[r²SCAN] Ba2LaFe3O8 (P4/mmm): ρ_calc = 6.28 g/cm³, E_compound − E_competing phases = 1 meV atom⁻¹, E_coh = 5.71 eV/atom
[HSE06 (on a learned potential's structures, which DFT didn't relax again where its forces were small, with any size correction from that potential's own relaxations, and in HSE06's lattice)] KAcMnWO6 (Pc), ion: O, by: vacancy, directions: 1 (remark: here with no correction for the supercell's size): V_O hopping barrier E_mig for the easiest percolating pathway at the HSE06 level = 1.18 eV
[r²SCAN+rVV10] HgZn4BeTe6 (P-421m): donor level depth EC − ED (hydrogenic model) = 17.1 meV, effective Bohr radius of a hydrogenic donor = 36.5 Å, static dielectric constant for point-charge screening = 11.5
[r²SCAN] BaAu2O4 (Pnma): rigidity modulus = 18 GPa, elastic modulus = 49 GPa
[r²SCAN] Rh2FeAl (Fm-3m), neutral Fe vacancy: vacancy-induced change in total magnetic moment = -3.33 μ_B
[r²SCAN] Lu3CuSiSe7 (P63): bulk modulus K = 59 GPa
[r²SCAN+rVV10] BaCdSe2 (Pnma): total magnetic moment per atom = 0.00 μB/atom
[r²SCAN] CrPt4Ga2 (Pnma): E_form = -0.54 eV/atom
[a hybrid's calculation of manganese's light (HSE06 ΔSCF on r²SCAN+U's structure, scaled to measurement)] Mg6Zn5In2Sb2O18F2 (I-4): emission energy Eem of Mn²⁺ = 2.26 eV
[HSE] Ca3AuV12O32 (P1) (remark: the magnetic order is undecided): total magnetic moment per atom = 0.06 μB/atom
[r²SCAN+rVV10] CsSc4B6O2 (R-3m): total magnetic moment per atom = 0.00 μB/atom
[r²SCAN] PtMo2N3 (P-6m2): total magnetic moment per atom = 0.00 μB/atom